Task: estimate the PBEsol on HSE06 bands+SOC result for AlB₃P₄ (Cm) ((010) biaxial strain, ε = -0.8%).
Answer: electron mobility at 300 K (mean over directions) 480.8 cm²/(V s), electron mobility at 300 K (in the strained plane, on average) 485.4 cm²/(V s) and electron mobility at 300 K (normal to the strained plane) 471.6 cm²/(V s)

Q: What does PBEsol on HSE06 bands+SOC give for Sr₂Ge (Fm3̄m)?
A: The electron mobility at 300 K (mean over directions) is 56.32 cm²/(V s), the electron mobility at 300 K (along the stress) is 56.32 cm²/(V s), the electron mobility at 300 K (across the stress, on average) is 56.32 cm²/(V s), the hole mobility at 300 K (mean over directions) is 11.06 cm²/(V s), the hole mobility at 300 K (along the stress) is 11.06 cm²/(V s) and the hole mobility at 300 K (across the stress, on average) is 11.06 cm²/(V s).

Task: estimate the PBEsol on HSE06 bands+SOC result for BeTe (F4̄3m).
Answer: electron mobility at 300 K (mean over directions) 376.6 cm²/(V s), electron mobility at 300 K (in the strained plane, on average) 376.6 cm²/(V s), electron mobility at 300 K (normal to the strained plane) 376.6 cm²/(V s), hole mobility at 300 K (mean over directions) 503.1 cm²/(V s), hole mobility at 300 K (in the strained plane, on average) 503.1 cm²/(V s) and hole mobility at 300 K (normal to the strained plane) 503.1 cm²/(V s)
When it is measured, the hole mobility is 20 cm²/(V s) (zincblende, 298 K).

Q: What does PBEsol on HSE06 bands+SOC give for wurtzite BeS (at a pressure of 4 GPa) (remark: doubtful)?
A: The electron mobility at 300 K (mean over directions) is 697.3 cm²/(V s), the electron mobility at 300 K (in the basal plane) is 563.3 cm²/(V s) and the electron mobility at 300 K (along c) is 965.3 cm²/(V s).

Task: estimate the PBEsol on HSE06 bands+SOC result for BeRbSb (P6̄m2).
Answer: electron mobility at 300 K (mean over directions) 83.33 cm²/(V s), electron mobility at 300 K (in the basal plane) 100.0 cm²/(V s), electron mobility at 300 K (along c) 49.96 cm²/(V s), hole mobility at 300 K (mean over directions) 97.57 cm²/(V s), hole mobility at 300 K (in the basal plane) 142.9 cm²/(V s) and hole mobility at 300 K (along c) 6.864 cm²/(V s)

Q: What does PBEsol on HSE06 bands+SOC give for chalcopyrite AlAgS₂ (I4̄2d) ((110) biaxial strain, ε = -1.2%)?
A: The electron mobility at 300 K (mean over directions) is 324.1 cm²/(V s), the electron mobility at 300 K (in the strained plane, on average) is 324.3 cm²/(V s) and the electron mobility at 300 K (normal to the strained plane) is 323.9 cm²/(V s).

Task: estimate the PBEsol on HSE06 bands+SOC result for AlSe (C2/m).
Answer: electron mobility at 300 K (mean over directions) 132.6 cm²/(V s) and hole mobility at 300 K (mean over directions) 94.28 cm²/(V s)

Task: estimate the PBEsol on HSE06 bands+SOC result for Mg₂SrN₂ (P3̄m1) (under uniaxial strain of -1.5% in the [11̄00] direction).
Answer: electron mobility at 300 K (mean over directions) 178.3 cm²/(V s), electron mobility at 300 K (along the stress) 157.7 cm²/(V s) and electron mobility at 300 K (across the stress, on average) 188.5 cm²/(V s)

Task: estimate the PBEsol on HSE06 bands+SOC result for CaSrSi (F4̄3m).
Answer: electron mobility at 300 K (mean over directions) 87.47 cm²/(V s)

Q: What does PBEsol on HSE06 bands+SOC give for InP (+1.2% [110]/[001] shear strain)?
A: The electron mobility at 300 K (mean over directions) is 4051 cm²/(V s) and the hole mobility at 300 K (mean over directions) is 210.0 cm²/(V s).
In the lab, InP (cubic, -43m, F-43m) shows an electron mobility of 4600 cm²/(V s) (300 K, undoped). In the lab, unstrained InP (F-43m) shows a hole mobility of 200 cm²/(V s) (300 K, handbook's upper value for pure samples).

Q: What does PBEsol on HSE06 bands+SOC give for BaBe2P2 (P-3m1)?
A: The electron mobility at 300 K (mean over directions) is 118.8 cm²/(V s), the electron mobility at 300 K (in the basal plane) is 129.0 cm²/(V s), the electron mobility at 300 K (along c) is 98.28 cm²/(V s), the hole mobility at 300 K (mean over directions) is 120.4 cm²/(V s), the hole mobility at 300 K (in the basal plane) is 140.0 cm²/(V s) and the hole mobility at 300 K (along c) is 81.24 cm²/(V s).

Q: What does PBEsol on HSE06 bands+SOC give for ordered Mg₀.₅Zn₀.₅O (P4/nmm) (at a pressure of 2 GPa)?
A: The electron mobility at 300 K (mean over directions) is 263.5 cm²/(V s), the electron mobility at 300 K (in the basal plane) is 269.0 cm²/(V s) and the electron mobility at 300 K (along c) is 252.7 cm²/(V s).

Q: What does PBEsol on HSE06 bands+SOC give for BaTiN2 (P4/nmm)?
A: The electron mobility at 300 K (mean over directions) is 112.9 cm²/(V s), the electron mobility at 300 K (in the basal plane) is 169.4 cm²/(V s), the electron mobility at 300 K (along c) is 0.033 cm²/(V s), the hole mobility at 300 K (mean over directions) is 20.89 cm²/(V s), the hole mobility at 300 K (in the basal plane) is 31.28 cm²/(V s) and the hole mobility at 300 K (along c) is 0.116 cm²/(V s).

Q: What does PBEsol on HSE06 bands+SOC give for Ca2AuAs (R3m)?
A: The electron mobility at 300 K (mean over directions) is 140.6 cm²/(V s), the electron mobility at 300 K (in the basal plane) is 130.5 cm²/(V s), the electron mobility at 300 K (along c) is 160.7 cm²/(V s), the hole mobility at 300 K (mean over directions) is 17.39 cm²/(V s), the hole mobility at 300 K (in the basal plane) is 6.680 cm²/(V s) and the hole mobility at 300 K (along c) is 38.81 cm²/(V s).

Q: What does PBEsol on HSE06 bands+SOC give for AlBN₂ (Pmc2₁) ((001) biaxial strain, ε = -0.5%)?
A: The electron mobility at 300 K (mean over directions) is 99.66 cm²/(V s), the electron mobility at 300 K (in the strained plane, on average) is 133.6 cm²/(V s), the electron mobility at 300 K (normal to the strained plane) is 31.82 cm²/(V s), the hole mobility at 300 K (mean over directions) is 61.75 cm²/(V s), the hole mobility at 300 K (in the strained plane, on average) is 80.35 cm²/(V s) and the hole mobility at 300 K (normal to the strained plane) is 24.54 cm²/(V s).

Q: What does PBEsol on HSE06 bands+SOC give for WSTe (R3m) ((0001) biaxial strain, ε = -0.5%)?
A: The electron mobility at 300 K (mean over directions) is 339.8 cm²/(V s), the electron mobility at 300 K (in the strained plane, on average) is 364.0 cm²/(V s), the electron mobility at 300 K (normal to the strained plane) is 291.3 cm²/(V s), the hole mobility at 300 K (mean over directions) is 157.7 cm²/(V s), the hole mobility at 300 K (in the strained plane, on average) is 191.7 cm²/(V s) and the hole mobility at 300 K (normal to the strained plane) is 89.64 cm²/(V s).

Q: What does PBEsol on HSE06 bands+SOC give for ordered Ge₀.₁₂₅Si₀.₈₇₅ (P4̄m2) (under uniaxial strain of -1.5% in the [001] direction)?
A: The electron mobility at 300 K (mean over directions) is 1620 cm²/(V s), the electron mobility at 300 K (along the stress) is 244.1 cm²/(V s), the electron mobility at 300 K (across the stress, on average) is 2309 cm²/(V s), the hole mobility at 300 K (mean over directions) is 2983 cm²/(V s), the hole mobility at 300 K (along the stress) is 3238 cm²/(V s) and the hole mobility at 300 K (across the stress, on average) is 2856 cm²/(V s).

Task: estimate the PBEsol on HSE06 bands+SOC result for CsSbTe₂ (R3̄m).
Answer: electron mobility at 300 K (mean over directions) 200.4 cm²/(V s), electron mobility at 300 K (in the basal plane) 273.5 cm²/(V s), electron mobility at 300 K (along c) 54.09 cm²/(V s), hole mobility at 300 K (mean over directions) 10.35 cm²/(V s), hole mobility at 300 K (in the basal plane) 13.80 cm²/(V s) and hole mobility at 300 K (along c) 3.442 cm²/(V s)

Q: What does PBEsol on HSE06 bands+SOC give for r-BN (R3m) (at a pressure of 1 GPa)?
A: The electron mobility at 300 K (mean over directions) is 273.8 cm²/(V s), the electron mobility at 300 K (in the basal plane) is 321.8 cm²/(V s), the electron mobility at 300 K (along c) is 177.7 cm²/(V s), the hole mobility at 300 K (mean over directions) is 140.2 cm²/(V s), the hole mobility at 300 K (in the basal plane) is 194.7 cm²/(V s) and the hole mobility at 300 K (along c) is 31.32 cm²/(V s).
In the lab, BN (cubic, F-43m) shows a hole mobility of 500 cm²/(V s) (5e+18 carriers per cm³, Hall mobility, p-type). In the lab, BN (cubic, F-43m) at ambient pressure shows an electron mobility of 200 cm²/(V s) (300 K) and a hole mobility of 500 cm²/(V s) (300 K). In the lab, BN (zincblende, F-43m) shows an electron mobility of 200 cm²/(V s) (n-type, highest achieved, donor density 6e16 cm-3).

Q: What does PBEsol on HSE06 bands+SOC give for delafossite AgAlO2 (R-3m)?
A: The electron mobility at 300 K (mean over directions) is 102.9 cm²/(V s), the electron mobility at 300 K (in the basal plane) is 61.51 cm²/(V s), the electron mobility at 300 K (along c) is 185.8 cm²/(V s), the electron mobility at 300 K (along the stress) is 61.51 cm²/(V s), the electron mobility at 300 K (across the stress, on average) is 123.6 cm²/(V s) and the hole mobility at 300 K (mean over directions) is 15.78 cm²/(V s).

Task: estimate the PBEsol on HSE06 bands+SOC result for HfOS (P4/nmm).
Answer: electron mobility at 300 K (mean over directions) 192.5 cm²/(V s), electron mobility at 300 K (in the basal plane) 217.8 cm²/(V s), electron mobility at 300 K (along c) 141.9 cm²/(V s), hole mobility at 300 K (mean over directions) 110.3 cm²/(V s), hole mobility at 300 K (in the basal plane) 132.3 cm²/(V s) and hole mobility at 300 K (along c) 66.26 cm²/(V s)

Q: What does PBEsol on HSE06 bands+SOC give for B₂NP (Pmc2₁)?
A: The electron mobility at 300 K (mean over directions) is 698.5 cm²/(V s).

Q: What does PBEsol on HSE06 bands+SOC give for ordered TiPtGe₀.₅Si₀.₅ (R3m) (under uniaxial strain of -0.75% in the [0001] direction)?
A: The electron mobility at 300 K (mean over directions) is 92.48 cm²/(V s), the electron mobility at 300 K (along the stress) is 91.00 cm²/(V s), the electron mobility at 300 K (across the stress, on average) is 93.21 cm²/(V s), the hole mobility at 300 K (mean over directions) is 87.42 cm²/(V s), the hole mobility at 300 K (along the stress) is 130.3 cm²/(V s) and the hole mobility at 300 K (across the stress, on average) is 65.96 cm²/(V s).

Q: What does PBEsol on HSE06 bands+SOC give for AlGaScN₃ (I4mm) (at a pressure of 8 GPa)?
A: The electron mobility at 300 K (mean over directions) is 298.0 cm²/(V s), the electron mobility at 300 K (in the basal plane) is 446.1 cm²/(V s), the electron mobility at 300 K (along c) is 1.951 cm²/(V s), the hole mobility at 300 K (mean over directions) is 215.4 cm²/(V s), the hole mobility at 300 K (in the basal plane) is 271.8 cm²/(V s) and the hole mobility at 300 K (along c) is 102.7 cm²/(V s).